At the DFT-PBEsol level, palmierite-type barium orthovanadate (-1.5% biaxial strain in the (0001) plane, other dimensions held) shows a theoretical band gap of 3.81 eV. Measurements on unstrained Ba3V2O8 (R-3m) find a band gap of 3.57 eV (powder, UV-vis diffuse reflectance).

At the DFT-PBEsol level, hcp Li (space group P63/mmc) shows a lattice constant a of 3.038 Å, a unit-cell parameter c of 5.022 Å, a crystallographic density D_x of 0.574 g/cm³, a ⟨d_NN⟩ of 3.038 Å and an average distance from Li to its 12 nearest neighbors of 3.050 Å. In experiments on Li (P63/mmc), a = 3.111 Å (alpha, hcp (Mg type), below 72 K) and the density is 0.544 g/cm³ (hcp, 78 K, X-ray diffraction).

At the DFT-PBEsol level, B1 zinc monoxide (remark: without LO-TO splitting) shows a highest Γ-point phonon frequency of 236 cm-1. Measurements on ZnO (P63mc) find a highest zone-centre phonon of 551.7 cm⁻¹ (single crystal, 10 K, inelastic neutron scattering).

At the GFN1-xTB (tight binding) level, Pt2 S1 Se5 Zr1 (space group P3m1, No. 156) (+0.75% uniaxial strain along [0001]) (remark: doubtful: it relaxed to a cell whose proportions differ from the given one's by over 8%; without LO-TO splitting) shows a highest Γ-point phonon frequency of 262 cm-1.

At the DFT-PBEsol level, Ba2AlBiO6 (space group Fm-3m) shows a bulk modulus K of 141 GPa.

According to DFT-PBEsol, Ca3PCl3 perovskite (remark: without LO-TO splitting) has a highest Γ-point phonon frequency of 277 cm-1.

At the DFT (r2SCAN) level, AlVO4 (aluminium orthovanadate) (space group C2/m, No. 12) shows a static dielectric constant of 10.0.

At the DFT (r2SCAN) level, Mn1 Ni2 (space group Fd-3m, No. 227) (remark: not the ground state) shows a V/N of 12.0 Å³/atom.

According to DFT (r2SCAN), AgHg2InS4 (space group I-42m) (+3% uniaxial strain along [001], other dimensions held) has a total energy per atom referenced to zero strain of 4.840 meV per atom and an axial stress under uniaxial loading (tensile positive) of 2.007 GPa.

At the DFT (r2SCAN) level, Au2 Nb1 V1 (space group P4/mmm, No. 123) (+1.5% biaxial strain in the (110) plane, other dimensions held) shows a ⟨d_NN⟩ of 2.792 Å, a shortest V–neighbor distance in the first coordination shell of 2.792 Å and a largest V–ligand distance in the first coordination shell of 2.909 Å.

At the DFT (r2SCAN) level, Cd1 K2 S3 Te1 Th1 (space group Pm, No. 6) shows a direction-averaged optical dielectric constant of 5.010 and a polarization-averaged long-wavelength refractive index of 2.238.

According to DD-r²SCANH, ordered Mg0.5Zn0.5Te (space group P-4m2, No. 115) (-1.2% uniaxial strain along [001]) has a theoretical band gap of 2.80 eV.

According to DFT (r2SCAN), Ga3 O8 Sc1 Zn2 (space group R-3m, No. 166) (on the lattice of Zn2AlGa3O8) has a ⟨d_NN⟩ of 1.946 Å and an avg. NN distance at the Sc site (6 neighbors) of 2.046 Å.

At the MACE-MPA-0 (machine-learned potential) level, TiV3Rh2Pt2 (space group Fmmm) shows a bulk modulus K of 210 GPa.

According to GFN1-xTB (tight binding), PtS (space group P42/mmc) (+2% uniaxial strain along [100]) has a total energy per atom referenced to zero strain of 1.392 meV per atom and an axial stress under uniaxial loading (tensile positive) of 1.215 GPa.

According to DFT (r2SCAN), Ag2CdI4 (space group I-42m) (remark: without LO-TO splitting) has a highest Γ-point phonon frequency of 141 cm-1.

At the DFT-PBEsol level, RbCl (rubidium chloride) (space group P63/mmc, No. 194) shows a Hill shear modulus of 7.93 GPa, a modulus of elasticity (Hill average) of 20.47 GPa, a relative energy (rocksalt phase = 0) of 22.52 meV per atom, a ν_VRH of 0.292 and a polycrystalline P-wave velocity of 3.058 km s⁻¹. Measurements on RbCl (NaCl structure, Fm-3m) find a longitudinal speed of sound of 3.093 km/s (polycrystal, derived from elastic constants and density, VRH average). Measurements on RbCl (cubic, Fm-3m) find a shear modulus of 7.5 GPa (293 K, polycrystalline average calculated from single-crystal elastic data), a Young's modulus of 21 GPa (polycrystal, 293 K) and a Poisson's ratio of 0.29 (polycrystal, 293 K).

At the DFT (r2SCAN) level, Al3 P2 Sb1 (space group P3m1, No. 156) (-2.4% uniaxial strain along [11-20]) shows a total energy per atom referenced to zero strain of 5.065 meV per atom and an axial stress under uniaxial loading (tensile positive) of -2.931 GPa.

According to DFT (r2SCAN), Dy2 In1 O1 Sc1 (space group P4/mmm, No. 123) (remark: doubtful) has a mean density of states in a window of roughly ±0.2 eV centred on E_F of 1.598 states/eV per atom.

According to DFT-PBEsol, Sr2IrCu (space group R3m) has a V/N of 30.0 Å³/atom.

At the HSE06+BSE level, SrO2 (space group Cmcm) (-1% biaxial strain in the (001) plane) shows a binding energy of the lowest Q = 0 exciton of 2.685 eV.

At the TM level, Cd2 Rb2 S4 Sr1 (space group C2/m, No. 12) (remark: doubtful: it includes the strain energy of another functional's geometry) shows a formation enthalpy of -1.24 eV atom⁻¹.

At the DFT-PBEsol level, Ag1 Al1 Pd1 Pt1 (space group P4mm, No. 99) shows a mean density of states in a window of roughly ±0.2 eV centred on E_F of 0.256 states/eV per atom, a mean Fermi speed of 9.745 10⁵ m/s, a Hill shear modulus of 62.74 GPa, a modulus of elasticity (Hill average) of 167.9 GPa, an elastic stiffness constant C11 of 271.2 GPa and an elastic stiffness constant C12 of 110.2 GPa.

According to GW (G0W0@HSE06), Bi1 F5 N2 (space group Immm, No. 71) (+3.6% shear strain between [010] and [100]) has a theoretical band gap of 6.96 eV.